Computed values

Q: What does DFT (PBE) give for NiAs-type MoN?
A: The cell volume per atom is 10 Å³ per atom.
When MoN (P63mc) is measured, the volume is 10.01 Å³/atom (diffraction).

Task: estimate the PET-OMat-S (machine-learned potential) result for LuCrGe₂ [Cmcm].
Answer: cell volume per atom 19 Å³ per atom

Task: estimate the rev-vdW-DF2 result for H2NiO2 [P3m1] (remark: not the ground state).
Answer: cell volume per atom 8 Å³ per atom
When H2NiO2 (P-3m1) is measured, the volume is 7.80 Å³/atom (293 K, diffraction).

Q: What does PET-OMAD-S (machine-learned potential) give for Ta₃VC₂N₂ [P3m1]?
A: The cell volume per atom is 10 Å³ per atom.

Task: estimate the DFT-LDA result for LaNaO₂ [R3̄m].
Answer: cell volume per atom 19 Å³ per atom

Q: What does PET-OMat-S+D3(BJ) (machine-learned potential) give for tetragonal GeO₂?
A: The cell volume per atom is 10 Å³ per atom.
As measured, GeO2 (P42/mnm) has a volume of 9.26 Å³/atom (diffraction).

Q: What does DFT (PBEsol) give for AlSb [Cmcm] (uniaxial strain ∥ [010]: +3%)?
A: The cell volume per atom is 23 Å³ per atom.
As measured, unstrained AlSb (F-43m) has a volume of 28.86 Å³/atom (diffraction).

Q: What does DFT (r2SCAN) give for Ti2Pt2SiGe [P-4m2] (-1.2% uniaxial strain along [100])?
A: The cell volume per atom is 17 Å³ per atom.

Task: estimate the DFT (r2SCAN) result for Nb2Mo4IrPt [Pm] (+0.8% uniaxial strain along [010]).
Answer: cell volume per atom 16 Å³ per atom

Q: What does PET-OMat-S (machine-learned potential) give for AlF₃ [Pm3̄m]?
A: The cell volume per atom is 12 Å³ per atom.
In the lab, AlF3 (R-3c) shows a volume of 10.90 Å³/atom (diffraction).

Q: What does DFT (PBEsol) give for Hf5ZrN6 [P-6m2]?
A: The cell volume per atom is 12 Å³ per atom.

Task: estimate the PET-OMat-S (machine-learned potential) result for ScCo₂Si₂ [I4/mmm].
Answer: cell volume per atom 14 Å³ per atom

Q: What does DFT (r2SCAN) give for ferroelectric LiNbO₃ [R3c]?
A: The cell volume per atom is 11 Å³ per atom.
In experiments on it, the volume is 10.62 Å³/atom (diffraction).

Q: What does PET-OMAD-S (machine-learned potential) give for CaF2 [Pnnm]?
A: The cell volume per atom is 16 Å³ per atom.
In experiments on CaF2 (Fm-3m), the volume is 13.59 Å³/atom (diffraction).

Q: What does PET-OMat-S (machine-learned potential) give for CoB [Cmcm]?
A: The cell volume per atom is 8 Å³ per atom.
Experiment gives CoB (Pnma) a volume of 7.86 Å³/atom (diffraction).

Task: estimate the DFT (PBEsol) result for Zn₄S₃O [P3m1] (biaxially strained by +2% in the (0001) plane).
Answer: cell volume per atom 18 Å³ per atom

Task: estimate the PBE+D3 result for KO₃Br [R3m] (biaxially strained by -2% in the (0001) plane).
Answer: cell volume per atom 17 Å³ per atom
When unstrained KO3Br (R3m) is measured, the volume is 16.95 Å³/atom (diffraction).

Task: estimate the DFT (PBE) result for Ruddlesden-Popper Sr2HfO4 [I4/mmm] (at 4 GPa).
Answer: cell volume per atom 15 Å³ per atom

Task: estimate the PET-OMAD-S (machine-learned potential) result for HfZrCN [Cm].
Answer: cell volume per atom 12 Å³ per atom

Task: estimate the MACE-MPA-0 (machine-learned potential) result for BaSrTi2O6 [Fm-3m] (+2.4% biaxial strain in the (001) plane).
Answer: cell volume per atom 13 Å³ per atom

Task: estimate the DFT (r2SCAN) result for MgHg2STe2 [P3m1].
Answer: cell volume per atom 31 Å³ per atom

Q: What does DFT (r2SCAN) give for rock-salt ZrS [Fm3̄m]?
A: The cell volume per atom is 18 Å³ per atom.
Measurements on ZrS (P4/nmm) find a volume of 19.88 Å³/atom (diffraction).

Task: estimate the DFT (PBEsol) result for Ni₃CuIn₂ [P6̄m2].
Answer: cell volume per atom 14 Å³ per atom

Q: What does PW91 give for hcp Mg [P63/mmc] (-2% biaxial strain in the (0001) plane)?
A: The cell volume per atom is 22 Å³ per atom.
Measurements on unstrained Mg (P63/mmc) find a volume of 23.79 Å³/atom (diffraction).

Task: estimate the PET-MAD-S 1.6 (machine-learned potential) result for Ga₅N₂As₃ [Imm2] (P = 12 GPa).
Answer: cell volume per atom 16 Å³ per atom

Q: What does DFT-LDA give for Sb₂O₃ [P3̄m1] (P = 3 GPa)?
A: The cell volume per atom is 14 Å³ per atom.
As measured, Sb2O3 (Fd-3m) at ambient pressure has a volume of 17.17 Å³/atom (diffraction).

Q: What does DFT (PBE) give for W₂TiVO₈ [Pmmm] (remark: doubtful)?
A: The cell volume per atom is 11 Å³ per atom.

Q: What does Stillinger-Weber (force field) give for Cd3ZnSe2Te2 [Cm] (-1% uniaxial strain along [001])?
A: The cell volume per atom is 29 Å³ per atom.

Q: What does rev-vdW-DF2 give for Ge2SSe [Pmn21] (+1.6% biaxial strain in the (010) plane)?
A: The cell volume per atom is 23 Å³ per atom.

Task: estimate the SevenNet-0 (machine-learned potential) result for NiAgIr₂ [P4mm].
Answer: cell volume per atom 14 Å³ per atom

Task: estimate the EAM (force field) result for CoPtAl [P3m1] (remark: doubtful: it relaxed to a cell whose proportions differ from the given one's by over 8%).
Answer: cell volume per atom 14 Å³ per atom

Q: What does PET-OMAD-S (machine-learned potential) give for In₂Ga₃As₅ [Imm2]?
A: The cell volume per atom is 25 Å³ per atom.